Ca1 Ge2 Ni1 Si1 [I4mm, No. 107]; LDA; D(E) averaged from about 0.2 eV below to about 0.2 eV above E$_{F}$: 0.330 states/eV per atom
Al3 Co2 [P-3m1, No. 164]; MACE-MPA-0 (machine-learned potential); bulk modulus B: 136 GPa
In1 Rh1 Ti4 [P4/mmm, No. 123]; PBEsol (remark: without LO-TO splitting); highest Γ-point phonon frequency: 314 cm^-1
Ba2 Fe1 In1 O6 [Fm-3m, No. 225]; MACE-MPA-0 (machine-learned potential) (remark: not the ground state; without LO-TO splitting); highest Γ-point phonon frequency: 552 cm^-1
C2 Si1 Ti3 [P6$_{3}$/mmc, No. 194]; HSE06; calculated E$_{g}$: 0.00 eV [measured: band gap = 0 eV (a metal, no gap)]
As1 Ca2 Mg2 P1 Sb2 Sr2 [Cm, No. 8]; MACE-MPA-0 (machine-learned potential); speed of sound (shear waves, polycrystal): 2.490 km s⁻¹; Debye temperature (elastic): 268.6 K
Ni1 Pt1 W1 [I4mm, No. 107]; vdW-DF3-opt1; average volume per atom: 13.7 Å³ per atom
β-MoB$_{2}$ [R-3m, No. 166], at 10 GPa; PET-MAD-S 1.6 (machine-learned potential); average volume per atom: 8.8 Å³ per atom [measured: MoB2 (P6/mmm) at ambient pressure: volume = 8.27 Å³/atom (diffraction)]
Ba1 Ca1 Ni1 [P2$_{1}$/m, No. 11], +2% uniaxial strain along [100]; SevenNet-0 (machine-learned potential) (remark: doubtful: it relaxed to a cell whose proportions differ from the given one's by over 8%; without LO-TO splitting); highest Γ-point phonon frequency: 176 cm^-1
Ca2 O4 Zr1 [Pbam, No. 55]; M06; calculated E$_{g}$: 6.16 eV
TiMoSi3C5 [P3m1], +2% biaxial strain in the (0001) plane, other dimensions held; PBEsol; min. optical phonon freq. at Γ (imag. as negative): 76.29 cm^-1
Pt1 Ru1 [P4/mmm, No. 123], +3.6% shear strain between [100] and [001]; optB88-vdW; calculated E$_{g}$: 0.00 eV
Al1 Si2 Zr2 [C2/c, No. 15]; r2SCAN; ρ(300 K): 27.6 μΩ·cm
MgHg3SSe2Te [Cm], -1.2% biaxial strain in the (100) plane; HSE06; average volume per atom: 28.8 Å³ per atom
Cd2 Hg1 Mg2 Se1 Te4 [Cm, No. 8], -2% biaxial strain in the (010) plane; PET-MAD-S 1.6+D3(BJ) (machine-learned potential) (remark: without LO-TO splitting); highest Γ-point phonon frequency: 297 cm^-1
Cu3 Ni1 [Pm-3m, No. 221]; SCAN+rVV10; D(E) averaged from about 0.2 eV below to about 0.2 eV above E$_{F}$: 0.548 states/eV per atom; mean Fermi velocity ⟨v$_{F}$⟩: 4.732 10⁵ m/s
Be1 Cd3 S2 Se2 [R3m, No. 160]; PBEsol; bulk modulus B: 60 GPa
Al2 Co4 In1 Mn1 [Pmmm, No. 47]; HSE06 (remark: doubtful); formation energy: -0.21 eV per atom
Co1 Ga5 Ta2 [C222, No. 21]; r2SCAN; theoretical density: 10.52 g cm⁻³; ⟨d$_{NN}$⟩: 2.639 Å; a-axis length: 5.304 Å; b-axis lattice constant: 8.602 Å; length of lattice vector c: 5.322 Å; average nearest-neighbor distance around Co (CN = 12): 2.784 Å
NbVAl2 [I4/mmm]; r2SCAN; D(E) averaged from about 0.2 eV below to about 0.2 eV above E$_{F}$: 0.566 states/eV per atom; mean Fermi velocity ⟨v$_{F}$⟩: 4.780 10⁵ m/s; ħω_p (directional average): 5.142 eV; unscreened plasma energy in the basal plane: 4.511 eV; intraband plasma frequency ω$_{p}$ (E ∥ c): 6.215 eV; mean ρ$_{0}$ × λ over crystal directions: 10.22 10⁻¹⁶ Ω m²
Cu2 In1 W1 [P4/mmm, No. 123]; HSE06; D(E) averaged from about 0.2 eV below to about 0.2 eV above E$_{F}$: 0.257 states/eV per atom; mean Fermi velocity ⟨v$_{F}$⟩: 7.663 10⁵ m/s; Voigt–Reuss–Hill shear modulus: 65.33 GPa; isotropic Young's modulus in the Voigt–Reuss–Hill (VRH) scheme: 171.7 GPa; C11: 272.6 GPa; C12: 87.35 GPa
Ga2 In3 P2 Sb3 [R3m, No. 160]; optB88-vdW (remark: doubtful: it includes the strain energy of another functional's geometry); formation energy: -0.09 eV per atom
Li4Se3S [P3m1], +5.4% shear strain between [0001] and [11-20]; DD-r2SCANH; calculated E$_{g}$: 1.75 eV
LiZrNO [P-6m2]; LDA; bulk modulus B: 177 GPa